1. titanium vanadium silicide TiVSi₄ in Amm2, (010) biaxial strain, ε = -2.4%: DFT (r2SCAN) (remark: doubtful: the k-mesh, or the interpolation on it, may be too coarse) density of states within about 0.2 eV of the Fermi level 0.453 states/eV per atom
2. ordered Sn₀.₂₅Si₀.₇₅O₂ in C2/m: DFT (PBE) hole mass (harmonic mean over directions) 1.374 m_e
3. AlB₃P₄ in P-43m, +1.5% uniaxial deformation along [111]: PW91 hole mass (harmonic mean over directions) 0.306 m_e
4. 2H-WSe₂, +3% uniaxial deformation along [11-20]: PBE0 calculated band gap 2.00 eV [experiment: unstrained WSe2 (2H, P63/mmc): band gap 1.2 eV (bulk, indirect)]
5. Ni in Fm-3m: DFT (PBE) elastic Debye temperature 485.3 K [experiment: Debye temperature 375 K (fcc, mean value)]
6. wurtzite BN, +3% uniaxial deformation along [0001]: DFT (PBE) calculated smallest direct gap 7.527 eV [experiment: BN (hexagonal (layered), P63/mmc): smallest direct gap 6.42 eV (film, 300 K, photocurrent excitation spectroscopy)]
7. SiSn in I-4m2, at 6 GPa: DFT (r2SCAN) volume 20.1 Å³ per atom
8. HfSiO₄ in P-6m2, (10-10) biaxial strain, ε = +1%: HSEsol calculated smallest direct gap 6.339 eV
9. t-Se, (0001) biaxial strain, ε = +0.8%: optB88-vdW lowest optical phonon at the zone centre (negative if imaginary) 113.4 cm⁻¹
10. Ga2AlN3 in P3m1, at 3 GPa: HSE06@PBE calculated band gap 3.81 eV [experiment: Ga2AlN3 (alloy, P63mc): band gap 4.09 eV (film, photoluminescence peak)]
11. SnGe₂Te₃ in P-3m1, (0001) biaxial strain, ε = -2%: DFT (PBE) energy relative to the unstrained cell 6.198 meV/atom, mean in-plane stress, positive in tension -1.487 GPa
12. Co3NiGe4 in R3, -0.8% biaxial strain in the (0001) plane: DFT (LDA) energy relative to the unstrained cell 1.521 meV/atom, mean in-plane stress, positive in tension -2.683 GPa